Calculated properties

NbScSi2 (Pmc2_1, no. 26) / PET-OMat-S (machine-learned potential) / atomic volume 16.5 Å3/atom
AlCuNi (I4mm, no. 107), -1% biaxial strain in the (100) plane / DFT (PBE) / DOS within ~0.2 eV of EF 0.471 states/eV per atom / average vF 6.312 10⁵ m/s / energy relative to the unstrained structure -0.194 meV atom⁻¹ / average in-plane normal stress (+ tensile, − compressive) 0.043 GPa
CNb2Pb (P6_3/mmc, no. 194) / DFT (PBEsol) / second-order elastic constant C33 238.8 GPa / second-order elastic constant C44 85.12 GPa / Poisson's ratio (Voigt–Reuss–Hill average) 0.287 / speed of sound (longitudinal, polycrystalline) 5.075 km/s / S-wave velocity of the polycrystalline material 2.772 km/s / elastic-constant Debye temperature TD 364.2 K
ClNZn2 (R3m, no. 160), -1% biaxial strain in the (0001) plane / PBE+D3(BJ) / strain along the (0001) plane normal 0.538 %
CLYC (Cl6Cs2LiY), +1% biaxial strain in the (110) plane / DFT (PBEsol) / calculated band gap Eg 4.83 eV; vs lab value: unstrained Cl6Cs2LiY (Fm-3m): band gap 7.5 eV (estimate from optical spectroscopy)
BHfNTi (R3m, no. 160), -0.5% biaxial strain in the (0001) plane / DFT (PBE) / lattice parameter a 3.175 angstrom / cell length c 15.97 angstrom / crystal density 8.979 g/cm^3 / mean nearest-neighbor separation 2.235 angstrom / shortest Ti nearest-neighbour distance 2.219 angstrom / longest Ti bond length in the first coordination shell 2.242 angstrom
Ge2HfO8Sn (Cmm2, no. 35) / DFT (PBEsol) / longest O bond length in the first coordination shell 2.080 angstrom
Hf3S8Zr (C2/m, no. 12), -1.5% biaxial strain in the (100) plane / vdW-DF-C09 / calculated band gap Eg 0.60 eV
CoFe2Pt (Pmmm, no. 47) / DFT (PBEsol) / atomic volume 12.2 Å3/atom
Al2SeTe (P3m1, no. 156) / rev-vdW-DF2 / atomic volume 28.1 Å3/atom
F4ORbV (Pnma, no. 62) / PBE+U / atomic volume 17.3 Å3/atom
Ga5N6Y (P2/m, no. 10) / PET-OMAD-S (machine-learned potential) / atomic volume 10.3 Å3/atom